DFT results

Formula	Space group	Case	expt.	Method	Remark	Result
silver chloride	R3m, no. 160	Cu_Ag defect (site 1 of 4), 1 out of 16	-	GGA-PBEsol	-	lattice constant a 4.132 Å; lattice constant c 40.48 Å; mean distance from the doped site to its 4 nearest neighbours 2.298 Å; change in volume per atom -2.193 %
Ga5Al3N7P	Cm	Sn substituting for Al (site 2 of 3), 1 in 6	-	r²SCAN	-	lattice constant a 12.16 Å; lattice constant b 3.264 Å; lattice constant c 11.30 Å; mean distance from the doped site to its 4 nearest neighbours 2.172 Å; change in volume per atom 3.270 %
LaTe2S	Cmcm, no. 63	-	-	r2SCAN+D3(BJ)	-	lattice constant a 4.256 Å; lattice constant b 25.23 Å; lattice constant c 4.263 Å; density 6.184 g/cm³; mean distance to the nearest neighbour 2.941 Å; mean spacing of the layers 12.61 Å
ZnBe2Se3	Cc, no. 9	-	-	r²SCAN	-	lattice constant a 6.519 Å; lattice constant b 11.33 Å; lattice constant c 6.508 Å
Al5As3Se3	Pm, no. 6	-	-	r²SCAN	-	lattice constant a 3.951 Å; lattice constant b 11.84 Å; lattice constant c 5.660 Å
Rb2TlAs	Amm2	-	-	r²SCAN	-	lattice constant a 4.415 Å; lattice constant b 5.451 Å; lattice constant c 13.31 Å; density 4.668 g/cm³; mean distance to the nearest neighbour 3.223 Å; mean distance from As to its 2 nearest neighbours 2.793 Å
Li2SiS3	Imm2, no. 44	-	Li2SiS3 (equilibrium orthorhombic, Cmc21): density 1.97 g/cm³ (calculated from lattice parameters)	GGA-PBEsol	-	lattice constant a 3.575 Å; lattice constant b 11.35 Å; lattice constant c 5.673 Å; density 1.994 g/cm³; mean distance to the nearest neighbour 2.204 Å; mean distance from Si to its 4 nearest neighbours 2.167 Å
Mo2Nb2S3Se5	Cm, no. 8	As_Se defect (site 1 of 5), 1 out of 15	-	r2SCAN+D3(BJ)	-	lattice constant a 15.80 Å; lattice constant b 3.338 Å; lattice constant c 11.55 Å; mean distance from the doped site to its 3 nearest neighbours 2.550 Å; change in volume per atom -0.423 %
Ni2PtCoFe4	Pmm2, no. 25	-	-	r²SCAN	-	lattice constant a 3.489 Å; lattice constant b 3.740 Å; lattice constant c 7.362 Å
N5S5Cl	C2/c, no. 15	-	-	r2SCAN+D3(BJ)	-	lattice constant a 7.958 Å; lattice constant b 14.26 Å; lattice constant c 7.129 Å
AcOBr	P4/nmm	Se substituting for Br, 12.5% Se	-	r²SCAN	-	lattice constant a 4.305 Å; lattice constant c 7.639 Å; mean distance from the doped site to its 18 nearest neighbours 3.703 Å; change in volume per atom 0.417 %
iron monosilicide	Pm-3m, no. 221	Co_Fe defect, 1 out of 16	-	r²SCAN	-	lattice constant a 2.729 Å; mean distance from the doped site to its 8 nearest neighbours 2.362 Å; change in volume per atom 0.207 %
Ga2In5P4As3	Cm, no. 8	Si_P defect (site 3 of 4), 1 out of 12	-	r²SCAN	-	lattice constant a 7.173 Å; lattice constant b 4.142 Å; lattice constant c 24.03 Å; mean distance from the doped site to its 4 nearest neighbours 2.544 Å; change in volume per atom 0.274 %
Zn5Cd3S5Se3	Pm, no. 6	Bi_Zn defect (site 3 of 5), 1 out of 10	-	r²SCAN	-	lattice constant a 7.045 Å; lattice constant b 4.063 Å; lattice constant c 13.45 Å; mean distance from the doped site to its 4 nearest neighbours 2.791 Å; change in volume per atom 3.748 %
Cs2PoI6	Fm-3m, no. 225	-	a = 11.698 Å (cubic)	r²SCAN	-	lattice constant a 12.00 Å
orthorhombic ruthenium diboride	-	Sb_Ru defect, 1 out of 8	-	r²SCAN	-	lattice constant a 2.911 Å; lattice constant b 4.706 Å; lattice constant c 4.074 Å; mean distance from the doped site to its 8 nearest neighbours 2.324 Å; change in volume per atom 3.600 %
Mo3S2SeTe3	Cm, no. 8	-	-	r2SCAN+rVV10	-	lattice constant a 13.64 Å; lattice constant b 3.381 Å; lattice constant c 10.90 Å
Mo3TaGe7Si	Pm, no. 6	Mn_Mo defect (next to 9 Ge), 1 out of 6	-	r²SCAN	-	lattice constant a 6.338 Å; lattice constant b 3.436 Å; lattice constant c 8.569 Å; mean distance from the doped site to its 9 nearest neighbours 2.630 Å; change in volume per atom -1.317 %
1T-platinum disulfide	P-3m1, no. 164	-	a = 3.543, c = 5.039 Å (Cd(OH)2 type, 293 K, X-ray powder diffraction)	r2SCAN+D3(BJ)	-	lattice constant a 3.552 Å; lattice constant c 5.091 Å
YSb4Te7	P-3m1, no. 164	-	-	r2SCAN+D3(BJ)	-	lattice constant a 4.354 Å; lattice constant c 23.94 Å
WCu2O5	C2/m, no. 12	P_O defect (4-fold site), 1 out of 20	-	r²SCAN	-	lattice constant a 9.760 Å; lattice constant b 6.743 Å; lattice constant c 8.311 Å; mean distance from the doped site to its 4 nearest neighbours 2.203 Å; change in volume per atom 7.109 %
RhPoBr	-	sheet	-	HSE	-	lattice constant a 3.803 Å; lattice constant b 6.828 Å; height between the outermost atoms 2.888 Å
Cu2Pt7	P-31m, no. 162	-	-	r²SCAN	-	lattice constant a 4.740 Å; lattice constant c 6.741 Å; density 18.90 g/cm³; mean distance to the nearest neighbour 2.692 Å; mean distance from Cu to its 12 nearest neighbours 2.714 Å
PtFe9Mn2	P2/m, no. 10	Cu_Mn defect, 1 out of 6	-	GGA-PBEsol	-	lattice constant a 6.366 Å; lattice constant b 2.806 Å; lattice constant c 8.046 Å; mean distance from the doped site to its 14 nearest neighbours 2.616 Å; change in volume per atom 0.491 %
La2AsSe	Pmmn, no. 59	-	-	r²SCAN	-	lattice constant a 4.350 Å; lattice constant b 6.149 Å; lattice constant c 8.716 Å
ZnSrC2O6	R-3, no. 148	-	-	HSE	-	lattice constant a 4.910 Å; lattice constant c 16.80 Å
Sn4Ge2S3Te3	Pm	Sb substituting for Te (next to 6 Sn), 1 in 6	-	r²SCAN	-	lattice constant a 7.160 Å; lattice constant b 4.143 Å; lattice constant c 11.10 Å; mean distance from the doped site to its 6 nearest neighbours 3.071 Å; change in volume per atom -1.936 %
ZrSSe	Pmn21, no. 31	-	-	HSE06+D3	-	lattice constant a 3.722 Å; lattice constant b 6.431 Å; lattice constant c 12.52 Å; density 4.481 g/cm³; mean distance to the nearest neighbour 2.592 Å; mean spacing of the layers 6.262 Å
ZnBa2NAs	P21/m, no. 11	-	-	GGA-PBEsol	-	lattice constant a 7.084 Å; lattice constant b 4.150 Å; lattice constant c 9.043 Å; density 5.644 g/cm³; mean distance to the nearest neighbour 2.339 Å; β of the conventional cell 108.3 °
beta-lithium orthotantalate	-	-	a = 8.508, b = 8.516, c = 9.338 Å (diffraction, on the paper's own axes)	GGA-PBEsol	-	lattice constant a 8.468 Å; lattice constant b 8.480 Å; lattice constant c 9.278 Å; β of the conventional cell 117.0 °
ScZr3Zn8	P3m1	Mg substituting for Zr (next to 12 Zn and 4 Zr), 1 in 9	-	r²SCAN	-	lattice constant a 5.215 Å; lattice constant c 8.376 Å; mean distance from the doped site to its 16 nearest neighbours 3.076 Å; change in volume per atom -0.247 %
Bi2RuLiO6	R3, no. 146	-	-	r²SCAN	not the ground state	lattice constant a 5.601 Å; lattice constant c 13.86 Å